Simulation summary

We ran Boltzmann equation in r2SCAN on RaZr2O5 (C2/m) and found that its share of the lattice thermal conductivity that is tunnelling between modes at 300 K by the Boltzmann equation in r2SCAN is 25.46 %, its ratio of the best direction's lattice thermal conductivity to the worst's at 300 K by the Boltzmann equation in r2SCAN is 2.01, its lattice thermal conductivity in its worst direction at 300 K by the Boltzmann equation in r2SCAN is 1.52 W/(m K), its mean width of the phonons, as a share of their frequency, at 300 K by the Boltzmann equation in r2SCAN is 3.32 % and its mean lattice thermal conductivity in r2SCAN at 300 K is 2.16 W/(m K).

When the (100) surface of Fe2CoAl (P4/nmm) is calculated with r²SCAN, the work function is 4.81 eV.

When orthorhombic NiNd₂BaO₅ (Immm, orthorhombic) is calculated with r2SCAN+U (remark: without scattering by spins), the lattice thermal conductivity along a at 300 K by the Boltzmann equation in r2SCAN+U is 3.03 W/(m K), the lattice thermal conductivity along b at 300 K by the Boltzmann equation in r2SCAN+U is 1.80 W/(m K), the lattice thermal conductivity along c at 300 K by the Boltzmann equation in r2SCAN+U is 1.41 W/(m K), the lattice thermal conductivity in its best direction at 300 K by the Boltzmann equation in r2SCAN+U is 3.03 W/(m K) and the mean lattice thermal conductivity with one isotope of each element at 300 K by the Boltzmann equation in r2SCAN+U is 2.09 W/(m K).

We ran r2SCAN, Reuss's bound at 300 K on orthorhombic Gd₂BaO₄ (Pnma, orthorhombic) and found that its Reuss bulk modulus at 300 K by r2SCAN is 111.4 GPa.

When orthorhombic Ga₃Y₂Ge (Pmm2, orthorhombic) is calculated with r²SCAN, the energy of formation is -0.76 eV per atom.

When cubic K₅C₃N₆ (Im3̄m, cubic) is calculated with r²SCAN, the least plasma energy over polarisations is 0.90 eV, the ratio of the second-greatest to the greatest of the three principal plasma energies is 1, the share of sunlight that a flat surface absorbs is 90 %, the transmittance of daylight through a film 10 nm thick is 99 %, the plasmonic quality −ε1/ε2 at 800 nm is 0.00 and the reflectance at 800 nm is 4 %.

We ran r²SCAN on a (011)-oriented surface of monoclinic GeMo₂O₈ (P2/c, monoclinic) and found that its surface energy is 0.18 J/m².

We ran r2SCAN+rVV10 on tetragonal BiTi₂ (I4/mmm, tetragonal) and found that its largest atomic moment is 0.96 μB, its magnetisation is 0.17 T and its size of the spin polarisation at Fermi level is 38 %.

We ran HSE06 on Y5CuTe4 (C2/m) and found that its computed band gap is 0.00 eV.

We ran HSEsol on cubic BeZn₃Te₄ (P4̄3m, cubic) and found that its electronic permittivity is 7.32, its lowest optical vibration at Γ is 60 cm⁻¹ and its highest vibration at Γ, with the longitudinal shift is 445 cm⁻¹.

When Ba2TiOF6 (C2/m) is calculated with r2SCAN+U+rVV10, without spin-orbit coupling, over all directions, the mean electron mass is 19.69 electron masses.

We ran HSE06 on rock-salt magnesium sulphide and found that its volume is 17.5 Å³ per atom. Measurements on it find a volume of 17.61 Å³/atom (diffraction).

When orthorhombic Ga₂PdY (Cmcm, orthorhombic) is calculated with isotropic Eliashberg theory in r2SCAN, the superconducting temperature by isotropic Eliashberg theory in r2SCAN is 0.1 K.

We ran r²SCAN on cubic Ti₄LiO₈ (F4̄3m, cubic) and found that its energy of formation is -3.14 eV per atom.

We ran r2SCAN with the gap of HSE06, with independent particles on α-zinc dichloride and found that its highest principal refractive index at 1310 nm is 1.76.

When a (017)-oriented surface of orthorhombic In₂Cs₃Sb₂ (Immm, orthorhombic) is calculated with r2SCAN+rVV10, the work function is 2.46 eV.